Formula & Symmetry & Functional & V/N [Å³/atom] & lab value \\
\hline
K2Se3 & Cmc21 & DFT-r2SCAN & 31 & volume 30.89 Å³/atom (diffraction) \\
tetragonal NaCaBi & No. 129 & DFT-PBE & 37 & - \\
monoclinic GaCrCl$_3$ & No. 9 & r2SCAN+U & 24 & - \\
CsMgSb & P63/mmc & r2SCAN+rVV10 & 40 & - \\
orthorhombic Na$_4$NiO$_4$ & No. 63 & DFT-r2SCAN & 14 & - \\
rhombohedral Cs$_7$Bi$_5$Sb$_6$ & No. 166 & r2SCAN+rVV10 & 40 & - \\
LaVO2N & Pna21 & DFT-r2SCAN & 12 & - \\
Ru3Ga2Ge3 & P-4n2 & DFT-r2SCAN & 15 & - \\
cubic Mg$_2$NiCu & No. 225 & DFT-PBE & 15 & - \\
orthorhombic NaY(CO$_3$)$_2$ & No. 26 & DFT-r2SCAN & 11 & - \\
monoclinic K$_3$Tl$_7$Cl$_{10}$ & No. 8 & r2SCAN+rVV10 & 35 & - \\
hexagonal Ba$_2$Rh$_3$Pb & No. 194 & DFT-r2SCAN & 23 & - \\
monoclinic NaAgBr$_4$ & No. 14 & HSEsol & 30 & - \\
tetragonal KMgP & No. 129 & DFT-PBE & 25 & - \\
monoclinic Cs$_2$InBSe$_5$ & No. 9 & DFT-r2SCAN & 34 & - \\
monoclinic LaSb$_3$F$_{12}$ & No. 8 & r2SCAN+D3 & 16 & - \\